Formula, Symmetry, System, experiment, Method, Remark, Result
ordered GaP0.25As0.5Sb0.25, Cm, -, -, DFT-PBEsol, -, atomic volume 23.4 Å^3/atom
Sn3Se5S, -, "sheet, +2% biaxial strain in its plane", -, HSE06@PBE, -, computed VBM–CBM gap 1.60 eV
ordered In0.5Ga0.5Sb, P3m1, -, -, SCAN, -, formation energy -0.13 eV/atom
PbSrTi2O6, P4mm, +1.5% uniaxial strain along [110], -, WC, doubtful, electron band mass 0.61 m0
niobium tungsten selenide NbW3Se8, Pmm2, (010)-plane biaxial strain: -3%, -, PBE+D3(BJ), -, longest Se–neighbour distance in the first coordination sphere 2.559 Å; out-of-plane strain normal to (010) 1.204 %
L12 Fe3Pd, -, -, volume = 13.91 Å³/atom (diffraction), SevenNet-l3i5 (machine-learned potential), -, atomic volume 13.0 Å^3/atom
RhCo, R-3m, -, -, revTPSS, -, electronic density of states near the Fermi level (within about 0.4 eV) 1.329 states/eV per atom; maximum local spin moment 1.740 μ_B
cesium cobalt nickel fluoride Cs3Co2NiF9, Cm, -, -, PBE+U, -, magnetization M 0.13 μ_B/atom
zirconium molybdenum oxide ZrMo2O8, -, "sheet, biaxial in-plane strain ε = +2%", -, DFT-PBE, -, EA 5.54 eV
manganese sulfide MnS, Cmc2_1, +3% [100]/[010] shear strain, -, DFT-PBEsol, -, computed VBM–CBM gap 1.15 eV
zirconium phosphide ZrP2, Pnma, uniaxial strain ∥ [010]: -1.5%, "ZrP2 (Pnma): a = 6.505, b = 3.517, c = 8.757 Å (diffraction, on the paper's own axes); unstrained ZrP2 (Pnma): density = 5.098 g/cm³ (X-ray)", DFT-PBEsol, -, lattice parameter along the a axis 6.442 Å; cell length b 3.428 Å; unit-cell edge length c 8.759 Å; theoretical density 5.259 g/cm^3; mean nearest-neighbor separation 2.574 Å; shortest bond length from P to its first coordination sphere 2.353 Å
ordered Sn0.5Ge0.5S0.25Se0.75, Pm, -, -, LDA (VWN), -, harmonic mean of the directional hole effective masses 0.345 m0
Zn2SeTe, R3m, -, -, DFT-PBE, -, atomic volume 26.5 Å^3/atom
tetragonal BaO2, -, -, "refractive index = 1.85 (at 589 nm, greatest principal value)", DFT-PBEsol, -, wavenumber of the lowest-lying optical phonon at the Brillouin zone centre (negative if imaginary) 162.8 cm^-1; mean electronic dielectric constant ε_∞ 3.670; polarization-averaged long-wavelength refractive index 1.916
cadmium sulfide CdS, P-6m2, -, -, PBE+D3(BJ), -, electronic density of states near the Fermi level (within about 0.4 eV) 0.179 states/eV per atom; total energy per atom referenced to the wurtzite (B4) structure 262.4 meV per atom
copper vanadium nickel oxide Cu4VNi3O8, R-3m, -, -, PBE+U, -, formation energy -1.10 eV/atom
lithium iron phosphide LiFeP, P4/nmm, uniaxial strain ∥ [001]: +1.5%, -, DFT-PBEsol, -, electronic density of states near the Fermi level (within about 0.2 eV) 0.521 states/eV per atom; E(ε) − E(0) 0.907 meV per atom; tension-positive uniaxial stress 1.533 GPa
ordered Mg0.4Zn0.6O, R3m, -, "Mg0.4Zn0.6O (alloy, wurtzite, P63mc): optical gap = 4.35 eV (film, 298 K, direct-gap plot, excitonic edge, barrier layer, optical transmittance)", mBJ, -, computed smallest valence-to-conduction band gap at the same k-point 3.095 eV
alpha-quartz SiO2, -, -, "shear modulus = 44.3 GPa (295 K, Voigt-Reuss-Hill average of measured elastic constants), Young's modulus = 76 GPa (quartz, single crystal, whisker, along whisker axis), Poisson's ratio = 0.08 (α-quartz, isotropic average), longitudinal speed of sound = 6.02 km/s (Voigt-Reuss-Hill average of measured elastic constants)", DFT-PBE, -, G_VRH 42.21 GPa; E_VRH 87.40 GPa; ΔE (vs. P3121 phase) 0.00 meV per atom; polycrystalline Poisson's ratio ν (Hill average) 0.035; longitudinal sound speed in the polycrystalline material 5.949 km s⁻¹
BaPbZrNbO6, Pmm2, -, -, DFT-r2SCAN, -, electronic density of states near the Fermi level (within about 0.2 eV) 0.297 states/eV per atom
Mo2S2SeTe, P3m1, -, -, rVV10, -, lattice parameter along the a axis 3.347 Å; unit-cell edge length c 26.06 Å; theoretical density 6.078 g/cm^3; mean nearest-neighbor separation 2.530 Å
Ru3MnO8, C2/m, +3% biaxial strain in the (001) plane, -, DFT-PBE, -, lattice parameter along the a axis 9.295 Å; cell length b 6.280 Å; unit-cell edge length c 4.329 Å; theoretical density 6.390 g/cm^3; mean nearest-neighbor separation 1.945 Å; shortest bond length from O to its first coordination sphere 1.930 Å
Pb2SrIrO6, Fm-3m, at 3 GPa, -, DFT-PBEsol, -, atomic volume 14.5 Å^3/atom
intermetallic Pt3Cd7, Im-3m, -, -, DFT-PBEsol, -, formation energy -0.15 eV/atom